DFT results

- Pd3Al2 [I4/mmm, #139]: vdW-DF-cx cell volume per atom 14 Å3/atom
- BaNdO(BO3) [P-6m2, #187]: r²SCAN hydrostatic charge constant (dh) 0.0 pC/N, maximum shear piezoelectric coefficient 58.4 pC/N, highest piezoelectric coupling k² for thickness-shear vibration 29.9 %
- Ba2TaS4 [I4/mmm, #139]: r²SCAN+rVV10, for the best-conducting or the mean polarisation energy of the lowest-lying plasmon mode for the most conducting or the mean polarization 1.20 eV
- CsCl-type TiOs: r²SCAN magnetic moment per atom 0.0 μB per atom
- Pb5Te4Se [R-3m, #166]: r²SCAN+rVV10 mass per unit volume 8.16 g/cm3, ΔE vs. competing phases 5 meV/atom, cohesive energy per atom 3.34 eV per atom
- TiOF2 [Pm, #6]: HSE (remark: without LO-TO splitting) highest-frequency Γ mode without LO–TO splitting 1010 cm-1
- K4HgAs2 [R-3m, #166]: r²SCAN+rVV10 static dielectric constant ε0 8
- RbCdBO3 [P213]: a calculation of effective masses (r²SCAN on HSE06's structure, without spin-orbit coupling) splitting between the spin-up and spin-down valence band maxima 0.00 eV
- Sc2Zr3Si3 [P63/mcm]: r²SCAN magnetic moment per atom 0.0 μB per atom
- LiScO2 [I41/amd], temperature: 300: Boltzmann equation in PET-MAD, on a structure that the potential relaxed and DFT didn't mean lattice thermal conductivity κL at room temperature (BTE, machine learning potential) 6.57 W/mK, BTE-calculated κ_latt in the direction of easiest heat flow at room temperature (ML interatomic potential) 7.02 W/mK, lowest directional lattice thermal conductivity at room temperature from the Boltzmann transport equation with a machine-learning interatomic potential 5.68 W/mK, κph anisotropy ratio (max/min, 300 K, MLFF + BTE) 1.24, average lattice thermal conductivity without isotope scattering at room temperature from the Boltzmann transport equation with a machine-learned interatomic potential 6.60 W/mK, average phonon broadening relative to mode frequency at room temperature from the BTE with a machine-learning force field 6.5 %
- Cs2K2ZnSb2 [R-3m, #166]: r²SCAN+rVV10 theoretical band gap 1.4 eV
- LiInS2 [Pmc2_1, #26]: GGA-PBEsol magnetic moment per atom 0.0 μB per atom
- LiClO4 [Pnma, #62]: r²SCAN ε∞ 2.31, minimum optical vibrational frequency -103 cm-1, highest Γ-point phonon frequency including LO–TO splitting 1221 cm-1
- Zr5BeSn3 [P6_3/mcm, #193]: GGA-PBEsol mean linear thermal expansion coefficient at room temperature (full QHA, PBEsol) 8.8 ×10⁻⁶ K⁻¹, magnitude ratio of negative to positive mode contributions to the CTE at room temperature (PBEsol) 0.0 %
- Cr3Si-type Mo3Os: PBEsol with the coupling to phonons Sommerfeld coefficient 21.07 mJ/(mol K²)
- SrCa2Cd2 [P4/mbm, #127]: r²SCAN spectral width of the hyperbolic region 0.00 eV, C* value in CIELAB colour space 3, lightness L* 90, a* (redness/greenness) 0.00, b* (yellowness/blueness) 3, minimum plasma frequency over polarization directions 3.49 eV
- TbSc4S5 [P63/mmc]: anisotropic Eliashberg theory in r²SCAN anisotropic Eliashberg Tc (r2SCAN) 0.4 K
- NaSc3Bi2Te2 [R-3m]: r²SCAN+rVV10 cell volume per atom 28 Å3/atom
- Cs2ZnTe2 [Ibam, #72]: r²SCAN+rVV10 heat of formation -1.1 eV per atom
- Ti3PO2 [P-3m1, #164]: r²SCAN cell volume per atom 12 Å3/atom
- SbCl3 [P6_3/m, #176]: r²SCAN mass per unit volume 3.21 g/cm3, ΔE vs. competing phases 143 meV/atom, cohesive energy per atom 2.51 eV per atom [measured: SbCl3 (Pnma): density = 3.14 g/cm³ (from unit cell), cohesive energy = 2.61 eV per atom (heats of formation)]
- AuPbBi [I4mm, #107]: PBEsol with the coupling to phonons Sommerfeld coefficient 6.11 mJ/(mol K²)
- CaYCdIn [F-43m, #216]: phonons alone in r²SCAN, at 300 K electron λ_mfp (300 K, r2SCAN) 11.7 nm
- NiSi4 [R3m, #160]: GGA-PBEsol theoretical band gap 0.0 eV
- BaMg5 [P6/mmm, #191]: a learned potential, on slabs that it relaxed and DFT didn't mean surface energy γ of the equilibrium morphology (slabs relaxed by ML force field, not by DFT) 0.71 J/m2, fractional contribution of the dominant facet family to the Wulff surface area, using MLFF-relaxed rather than DFT-relaxed slabs 33 %, flatness of the equilibrium crystal shape from slabs relaxed with a machine-learning potential rather than DFT 1, equilibrium crystal shape (ECS) elongation from MLFF-relaxed slabs without DFT relaxation 1.1, equilibrium morphology sphericity (slabs optimised by ML potential, not by DFT) 0.97
- Tl4(I2)(IO3)2I2 [C2/m, #12]: r²SCAN+rVV10 mass per unit volume 6.45 g/cm3, ΔE vs. competing phases 39 meV/atom, cohesive energy per atom 2.73 eV per atom
- Sr3In2As4 [C2/c, #15]: r²SCAN+rVV10 theoretical direct band gap 1.04 eV
- rhombohedral KNbO3: HSE cell volume per atom 13 Å3/atom [measured: KNbO3 (P4mm): volume = 12.98 Å³/atom (diffraction)]
- HgTaS2 [P-6m2]: r²SCAN+rVV10 magnetic moment per atom 0.0 μB per atom
- K2NiS2 [Cmc2_1, #36]: r²SCAN+rVV10 cell volume per atom 23 Å3/atom
- KNaBiSbSe4 [C2, #5]: r²SCAN+rVV10 cell volume per atom 29 Å3/atom
- NaH2S(SeH) [P2_1, #4]: rev-vdW-DF2 mass per unit volume 2.16 g/cm3, ΔE vs. competing phases 41 meV/atom